Simulation summary

Compound & Symmetry & System & measured & Functional & Remark & Result \\
\hline
tetragonal SrCuSeF & P4/nmm & S_Se, 1/8 substitution & SrCuSeF (P4/nmm): band gap 2.8 eV (film, UV-vis-NIR optical transmission) & DFT-HSE06 & - & calculated largest energy gap near the Fermi level 2.466 eV; calculated energy gap between occupied and unoccupied states 2.466 eV \\
monoclinic SbNbSe4 & C2/m & ultrathin sheet, 1-layer & - & DFT (LDA) & doubtful: the cells may differ in a second way, such as a distortion that only some of them made, so their differences needn't come from the stated change & N(E) within ~0.2 eV of EF 0.207 states/eV per atom \\
rhombohedral platinum palladium germanide (PtPd2Ge4) & R-3m & - & - & DFT-r2SCAN & - & cell parameter a 3.947 angstrom; c-axis lattice parameter 27.26 angstrom; crystal density 9.464 g cm⁻³; mean nearest-neighbour distance 2.544 angstrom; separation of the closest pair of atoms 2.510 angstrom \\
CaCO3-IIIb & P-1 & neutral V_Ca (8-fold site), 40-atom supercell, referenced to the pure elements & - & r2SCAN+D3(BJ)-ATM & doubtful: it includes the strain energy of another functional's geometry & defect formation energy 10.8 eV \\
Ag3Te & Pm-3m & Au substituting for Ag, 1 in 24 & - & AM05 & - & N(E) within ~0.4 eV of EF 0.226 states/eV per atom \\
orthorhombic MnFe4B2P & Fmmm & Re_Mn, 1/4 substitution & - & PET-OMat-S (machine-learned potential) & - & substitutional energy 1.6 eV \\
monoclinic intermetallic FePd6Zn5(100) surface & C2/m & slab thickness = 6.5 Å & - & PBEsol+DMFT & - & maximum long-time d-shell magnetic moment in the paramagnetic phase 2.802 μ_B; maximum instantaneous local moment of a d shell 2.889 μ_B \\
triclinic tantalum titanium platinum selenide (Ta2TiPt2Se10) & P1 & - & - & rVV10 & - & N(E) within ~0.4 eV of EF 0.379 states/eV per atom \\
Ta3Pd & Cmmm & (100) surface, 6.9 Å film & - & HSE12s & - & calculated band gap 0.0 eV \\
tetragonal tantalum cobalt antimonide (Ta4Co5Sb5) & I-4 & - & - & BEEF-vdW & - & calculated largest energy gap near the Fermi level 1.077 eV; calculated energy gap between occupied and unoccupied states 1.077 eV \\
hexagonal intermetallic CaPd12 & P6/mmm & Cd_Pd (15-fold site), 8.33% Cd doping & - & HSEsol & doubtful & N(E) within ~0.4 eV of EF 0.714 states/eV per atom \\
monoclinic Hf2Zr3Se7Te3 & Cm & - & - & rVV10 & - & formation energy -1.1 eV atom⁻¹ \\
orthorhombic cesium ytterbium iodide (CsYbI3) & Pnma & (001) surface, slab thickness = 8.3 Å & - & DFT-PBEsol & - & E_vac − E_CBM 2.2 eV \\
MnFe2CoPt2 & P4mm & - & - & MACE-MPA-0 (machine-learned potential) & - & formation energy -0.1 eV atom⁻¹ \\
tetragonal magnesium mercury zinc sulfide (Mg2HgZnS4) & I-42m & - & - & DFT-HSE06 & - & V/N 23 A^3/atom \\
orthorhombic intermetallic CaTi2In2Ga2 & Imm2 & - & - & DFT-r2SCAN & - & crystal density 5.996 g cm⁻³; mean nearest-neighbour distance 2.837 angstrom; cell parameter a 5.468 angstrom; lattice constant b 7.176 angstrom; c-axis lattice parameter 7.128 angstrom; average distance between Ga and its 11 nearest neighbours 3.004 angstrom \\
rhombohedral tantalum niobium carbide (TaNb2C2) & R-3m & - & - & vdW-DF2 & - & N(E) within ~0.4 eV of EF 0.413 states/eV per atom \\
monoclinic niobium telluride (Nb2Te3) & P2_1/m & (110) surface, slab thickness = 9.5 Å & - & DFT-PBEsol & - & N(E) within ~0.2 eV of EF 0.312 states/eV per atom \\
orthorhombic Ag2Cd4InGaSe8 & Amm2 & - & - & AM05 & doubtful: it includes the strain energy of another functional's geometry & mixing enthalpy with respect to I-42m AgCd2GaSe4 and I-42m AgCd2InSe4 2.638 meV per atom \\
perovskite RbCuF3(100) surface & I4/mcm & slab thickness = 5.9 Å & - & DFT-PBEsol & - & N(E) within ~0.2 eV of EF 0.216 states/eV per atom \\
monoclinic intermetallic Mg3Zn8Al & Cm & neutral Al_Zn (site 2 of 4), 36-atom supercell, referenced to the pure elements & - & PET-OMAD-S (machine-learned potential) & - & defect formation energy 0.3 eV \\
orthorhombic cadmium mercury zinc selenide (CdHg2Zn2Se5) & Imm2 & (010) surface, slab thickness = 8.3 Å & - & r2SCAN+D4+SOC & doubtful: it includes the strain energy of another functional's geometry & surface energy σ 0.4 J m-2 \\
tetragonal magnesium rhodium germanide (Mg4Rh5Ge) & P4/mmm & - & - & PET-OMAD-S (machine-learned potential) & - & B0 133 GPa \\
cubic cesium lutetium silver chloride (Cs2LuAgCl6) & Fm-3m & neutral V_Cs, 40-atom supercell, referenced to the pure elements & - & optB88-vdW & doubtful: it includes the strain energy of another functional's geometry & defect formation energy 6.0 eV \\